Task: estimate the DFT (r2SCAN) result for AuGaO2 [R-3m].
Answer: cell volume per atom 12.0 Å^3/atom

As measured, CaZnF4 (I41/a) has a highest zone-centre phonon of 474 cm⁻¹ (scheelite, single crystal, 300 K, Raman scattering).
Q: What does r2SCAN, harmonic give for scheelite-type CaZnF4?
A: The min. optical phonon freq. at Γ (DFT-r2SCAN, neg. if imag.) is 79 cm-1, the highest q = 0 phonon frequency from the analytic part of the r2SCAN dynamical matrix is 481 cm-1, the lowest cell-doubling phonon frequency (r2SCAN, negative if imaginary) is 32 cm-1, the frequency of the leading phonon instability in r²SCAN (negative, 0 if no mode is unstable) is 0 cm-1, the maximum phonon frequency (r2SCAN) is 523 cm-1 and the average phonon frequency (r2SCAN) is 256 cm-1.

Q: What does DFT (r2SCAN) give for rhombohedral ordered Ta0.5Nb0.5C [R-3m]?
A: The ρ_calc is 11.06 g/cm3, the energy relative to competing phases is 18 meV per atom, the E_coh per atom is 8.07 eV per atom and the total density of states (TDOS) at E_F is 0.33 per eV per atom.

Q: What does r2SCAN+DMFT at 600 K with a fixed double counting, paramagnetic give for orthorhombic ZrMnSi2 [Pbam]?
A: The energy gap from paramagnetic DMFT is 0.0 eV, the largest single-axis instantaneous local moment from dynamical mean-field theory is 2.09 Bohr magnetons and the max. long-lived local moment m_z (DMFT, PM phase) is 0.92 Bohr magnetons.

Task: estimate the DFT (r2SCAN) result for the tetragonal Bi2CoFeO6 (201) surface [P4mm].
Answer: surface formation energy 0.89 J m-2

Q: What does r2SCAN+rVV10 give for the orthorhombic Sr2IrO5 (102) surface [Pnma]?
A: The surface formation energy is 1.07 J m-2.

Task: estimate the DFT (r2SCAN) result for orthorhombic Sr2Rh4PtB4 [Fmmm].
Answer: cell volume per atom 14.4 Å^3/atom

Task: estimate the G0W0 with the Bethe-Salpeter equation (from r2SCAN) result for Rb3YF6 [I4/mmm].
Answer: theoretical G0W0+BSE optical gap 7.97 eV, lowest G₀W₀-BSE excitation energy at Q = 0 7.98 eV and theoretical electron–hole binding energy counted in the optical gap E_opt 1.41 eV

Task: estimate the r2SCAN+U result for orthorhombic PbCrO(BO3) [Pnma].
Answer: net magnetization 0.00 μB/atom

Task: estimate the DFT (r2SCAN) result for orthorhombic Mn2FeIrP2 [Pmc21].
Answer: maximum on-site magnetic moment 3.71 Bohr magnetons, saturation magnetization 0.00 T, spin polarization ratio at the Fermi energy (absolute value) 0.00 % and lowest energy among non-FM spin configurations, referenced to FM -9 meV per magnetic atom

Task: estimate the DFT (r2SCAN) result for monoclinic Ca2P2Se6 [P21/c].
Answer: rigidity modulus 18 GPa and elastic modulus 45 GPa

Q: What does GW (G0W0@HSE06) give for HgCd2Se2S [Cmc21]?
A: The theoretical bandgap is 1.55 eV.

Q: What does hybrid DFT (HSE06) give for Rb2LiNbSe4 [Fddd]?
A: The theoretical bandgap is 2.46 eV.

Q: What does DFT (r2SCAN) give for the triclinic Cr6O11 (103) surface [P-1]?
A: The work function is 5.71 eV.

Q: What does r2SCAN+DMFT at 600 K with a fixed double counting, paramagnetic give for tetragonal Fe4Al3Si [I4/mmm] (double counting: fixed, bands: r2scan, kelvin: 600)?
A: The energy gap from paramagnetic DMFT is 0.0 eV, the max. long-lived local moment m_z (DMFT, PM phase) is 0.35 Bohr magnetons and the largest single-axis instantaneous local moment from dynamical mean-field theory is 1.63 Bohr magnetons.

Q: What does DFT (r2SCAN) give for the orthorhombic Cs2Zn3SiP4 (010) surface [C222]?
A: The valence band maximum below the vacuum level is 1.51 eV.

Task: estimate the DFT (r2SCAN) result for tetragonal RbBa4Sb3O [I4/mcm].
Answer: cell volume per atom 37.6 Å^3/atom

Task: estimate the hybrid DFT (HSE06) result for margarite (CaAl4Si2O10(OH)2).
Answer: theoretical E_g^dir 6.73 eV

Q: What does r2SCAN+D4 give for orthorhombic MoBr2Cl2 [Immm]?
A: The rigidity modulus is 8 GPa and the elastic modulus is 21 GPa.

Task: estimate the PBEsol+DMFT at 600 K with no U on the anions, paramagnetic result for monoclinic FeSbO2F2 [C2/c] (double counting: following, bands: pbesol, kelvin: 600).
Answer: energy gap from paramagnetic DMFT 2.78 eV, max. long-lived local moment m_z (DMFT, PM phase) 4.68 Bohr magnetons and largest single-axis instantaneous local moment from dynamical mean-field theory 4.71 Bohr magnetons

Task: estimate the r2SCAN+U result for Ni5GeO4(BO3)2 [Pmc21] (remark: the magnetic order is undecided).
Answer: net magnetization 0.11 μB/atom

Task: estimate the G0W0@r2SCAN (with r2SCAN's spin-orbit coupling added) result for monoclinic AsS2 [P21].
Answer: theoretical direct bandgap E_g,dir (G0W0 with SOC) 2.36 eV and theoretical E_g,dir − E_g (G0W0+SOC) 0.00 eV

Task: estimate the hybrid DFT (HSE06) result for SrMn4O8 [P21/c].
Answer: theoretical bandgap 3.16 eV

Q: What does DFT (r2SCAN) give for rhombohedral Zr3Fe8Cu [R3m]?
A: The cell volume per atom is 14.2 Å^3/atom.